Computed values

alpha-quartz silicon(IV) oxide [P3_221, trigonal], uniaxial strain ∥ [0001]: -1% by GGA-PBEsol -> softest optical mode frequency at q = 0 (negative if unstable) 125.0 cm^-1, average high-frequency dielectric constant 2.490; vs experiment: unstrained SiO2 (α-quartz, P3121): electronic permittivity = 2.4
AgGaTe2 [P4/mmm], at 1 GPa by optB86b-vdW -> calculated Eg 0.00 eV; vs experiment: AgGaTe2 (chalcopyrite, I-42d) at ambient pressure: band gap = 1.32 eV (direct)
ordered Ga0.75Al0.25N [P3m1, trigonal], uniaxial strain ∥ [0001]: -1.5% by PET-OMAD-S+D3(BJ) (machine-learned potential) -> atomic volume 10.9 Å³/atom
rutile molybdenum(IV) oxide [P4_2/mnm, tetragonal], uniaxial strain ∥ [001]: +2.4% by GGA-PBE -> mean strain normal to the load axis -0.841 %
SrTiO3 (strontium titanium oxide) [P4mm, tetragonal] by GGA-PBE -> softest optical mode frequency at q = 0 (negative if unstable) -73.34 cm^-1
Hg3SeTe2 [Imm2] by PET-MAD-S 1.6 (machine-learned potential) -> softest optical mode frequency at q = 0 (negative if unstable) 20.05 cm^-1
B3N2P [C2/m, monoclinic] by rev-vdW-DF2 -> formation energy from the elements -0.58 eV atom⁻¹
W2MoIrO8 [Cmm2, orthorhombic] by r²SCAN -> formation energy from the elements -1.77 eV atom⁻¹
NaV2TiF11 [C2/m, monoclinic] by PBE+U -> atomic volume 13.4 Å³/atom
MoReS4 [P-6m2, hexagonal] by r²SCAN -> N(E) within ~0.2 eV of EF 0.543 states/eV per atom
MgCr2O4 [Fd-3m], -2.4% uniaxial strain along [111] by GGA-PBEsol (remark: not the ground state) -> orientationally averaged effective hole mass (harmonic average) 3.523 mₑ, maximum local spin moment 2.835 μB, energy difference ΔE with respect to the unstrained lattice 4.740 meV per atom, uniaxial normal stress (compression negative) -5.899 GPa; vs experiment: unstrained MgCr2O4 (spinel, Fd-3m): ordered moment = 2.2 μB (for Cr)
PdSe (palladium monoselenide) [P6_3/mmc, hexagonal] by SCAN -> N(E) within ~0.2 eV of EF 0.450 states/eV per atom, average Fermi velocity 4.903 10⁵ m/s
ZrSe2 (zirconium(IV) selenide) [P4_2/nmc, tetragonal] by GGA-PBEsol -> atomic volume 23.2 Å³/atom
CoNiCu [Imm2, orthorhombic], +3% (100) biaxial strain by EAM (force field) -> energy difference ΔE with respect to the unstrained lattice 17.38 meV per atom, direction-averaged in-plane stress σip (positive for tension) 7.505 GPa
Mo3ReS6Se2 [P3m1, trigonal], +4.5% (0001) biaxial strain by PBE+D3(BJ) -> atomic volume 18.8 Å³/atom
ordered Ga0.5Al0.5BN2 [Amm2, orthorhombic], +2% axial strain along [100] at fixed cross-section by GW (G0W0 from PBE) -> calculated minimum direct band gap 4.484 eV